First-principles data

CdHgZn2Se4 (space group P-42m), +3% shear strain between [110] and [001] by DFT (r2SCAN) (remark: without LO-TO splitting) → highest phonon wavenumber at q = 0 (without LO–TO splitting) 199 cm^-1
wurtzite-derived beryllium silicon nitride, pressure: 10 GPa by DFT (r2SCAN) (remark: without LO-TO splitting) → highest phonon wavenumber at q = 0 (without LO–TO splitting) 987 cm^-1
Ti4PtAg (space group P4/mmm) by EAM (force field) (remark: doubtful: it relaxed to a cell whose proportions differ from the given one's by over 8%; without LO-TO splitting) → highest phonon wavenumber at q = 0 (without LO–TO splitting) 262 cm^-1
Cs2AgAuTe2 (space group P-6m2), [0001] axis strained uniaxially by +1% by DFT (PBEsol) (remark: without LO-TO splitting) → highest phonon wavenumber at q = 0 (without LO–TO splitting) 146 cm^-1
MgAs2 (space group P21/m) by MACE-MPA-0 (machine-learned potential) (remark: without LO-TO splitting) → highest phonon wavenumber at q = 0 (without LO–TO splitting) 206 cm^-1
CrRu2Ga (space group Fm-3m), on the lattice of CrMn2Ga by DFT (PBEsol) (remark: without LO-TO splitting) → highest phonon wavenumber at q = 0 (without LO–TO splitting) 308 cm^-1
AuRhS2 (space group R-3m) by DFT (r2SCAN) (remark: without LO-TO splitting) → highest phonon wavenumber at q = 0 (without LO–TO splitting) 440 cm^-1
CaLa2Ir (space group R3m), pressure: 2 GPa by hybrid DFT (HSE06) (remark: without LO-TO splitting) → highest phonon wavenumber at q = 0 (without LO–TO splitting) 142 cm^-1
Be3ZnS3Se (space group P3m1) by hybrid DFT (HSE06) (remark: without LO-TO splitting) → highest phonon wavenumber at q = 0 (without LO–TO splitting) 638 cm^-1
CoAl3 (space group P6_3/mmc) by hybrid DFT (HSE06) (remark: without LO-TO splitting) → highest phonon wavenumber at q = 0 (without LO–TO splitting) 409 cm^-1
CaRh3SiGe (space group P-6m2) by DFT (PBEsol) (remark: without LO-TO splitting) → highest phonon wavenumber at q = 0 (without LO–TO splitting) 404 cm^-1
TiNbSi (space group I4mm) by MACE-MPA-0 (machine-learned potential) (remark: without LO-TO splitting) → highest phonon wavenumber at q = 0 (without LO–TO splitting) 279 cm^-1
RbNa2Bi (space group Fm-3m) by DFT (PBEsol) (remark: without LO-TO splitting) → highest phonon wavenumber at q = 0 (without LO–TO splitting) 135 cm^-1
Y3RhAl3Sn2 (space group P-62m) by hybrid DFT (HSE06) (remark: without LO-TO splitting) → highest phonon wavenumber at q = 0 (without LO–TO splitting) 335 cm^-1
stannite copper cadmium germanium selenide (space group I-42m), -1.2% biaxial strain parallel to (001) by PET-OMAD-S (machine-learned potential) (remark: without LO-TO splitting) → highest phonon wavenumber at q = 0 (without LO–TO splitting) 262 cm^-1; vs experimental value: unstrained Cu2CdGeSe4 (Pmn21): highest zone-centre phonon = 277 cm⁻¹ (powder, 295 K, micro-Raman)
Ca4As2HBr (space group R-3m), constrained to the Sr4As2HBr lattice by DFT (PBEsol) (remark: without LO-TO splitting) → highest phonon wavenumber at q = 0 (without LO–TO splitting) 535 cm^-1
zirconium disilicide (space group Cmcm), pressure: 9 GPa by PET-OMat-S (machine-learned potential) (remark: without LO-TO splitting) → highest phonon wavenumber at q = 0 (without LO–TO splitting) 456 cm^-1
In4GaP3As2 (space group R3m) by DFT (PBEsol) (remark: without LO-TO splitting) → highest phonon wavenumber at q = 0 (without LO–TO splitting) 326 cm^-1
Nb6CN5 (space group P-3m1) by hybrid DFT (HSE06) (remark: without LO-TO splitting) → highest phonon wavenumber at q = 0 (without LO–TO splitting) 708 cm^-1
ordered Rb0.5K0.5LiSe (space group P4mm), +1.5% biaxial strain parallel to (110) by DFT-LDA (remark: without LO-TO splitting) → highest phonon wavenumber at q = 0 (without LO–TO splitting) 369 cm^-1
Hf6N2O (space group P-31m), at 2.5 GPa by DFT (PBEsol) (remark: without LO-TO splitting) → highest phonon wavenumber at q = 0 (without LO–TO splitting) 543 cm^-1
Sr2Cu2ZrSe5 (space group C2/m) by DFT (PBEsol) (remark: without LO-TO splitting) → highest phonon wavenumber at q = 0 (without LO–TO splitting) 219 cm^-1
MgSc2ZrO6 (space group R3) by DFT (PBEsol) (remark: without LO-TO splitting) → highest phonon wavenumber at q = 0 (without LO–TO splitting) 653 cm^-1
GaAsSiO (space group P4/nmm) by DFT (r2SCAN) (remark: without LO-TO splitting) → highest phonon wavenumber at q = 0 (without LO–TO splitting) 660 cm^-1
Al3NPAs (space group P3m1), pressure: 4 GPa by DFT (r2SCAN) (remark: without LO-TO splitting) → highest phonon wavenumber at q = 0 (without LO–TO splitting) 713 cm^-1
SnGeHfO6 (space group P312) by revPBE0 (remark: without LO-TO splitting) → highest phonon wavenumber at q = 0 (without LO–TO splitting) 729 cm^-1
PdIn2 (space group I4/mcm) by hybrid DFT (HSE06) (remark: without LO-TO splitting) → highest phonon wavenumber at q = 0 (without LO–TO splitting) 191 cm^-1
ordered Hf0.5Zr1.5Cu (space group P4mm) by DFT (PBEsol) (remark: without LO-TO splitting) → highest phonon wavenumber at q = 0 (without LO–TO splitting) 212 cm^-1
TaCo3S4 (space group P-43m), constrained to the VCo3S4 lattice by DFT (PBEsol) (remark: without LO-TO splitting) → highest phonon wavenumber at q = 0 (without LO–TO splitting) 431 cm^-1
mercury(II) molybdate (space group C2/c) by DFT (PBEsol) (remark: without LO-TO splitting) → highest phonon wavenumber at q = 0 (without LO–TO splitting) 911 cm^-1
ScIrRh6 (space group Fm-3m) by DFT (PBEsol) (remark: without LO-TO splitting) → highest phonon wavenumber at q = 0 (without LO–TO splitting) 265 cm^-1
MgZrIrAl (space group F-43m), constrained to the MgZrIrIn lattice by PET-MAD-S 1.6 (machine-learned potential) (remark: without LO-TO splitting) → highest phonon wavenumber at q = 0 (without LO–TO splitting) 297 cm^-1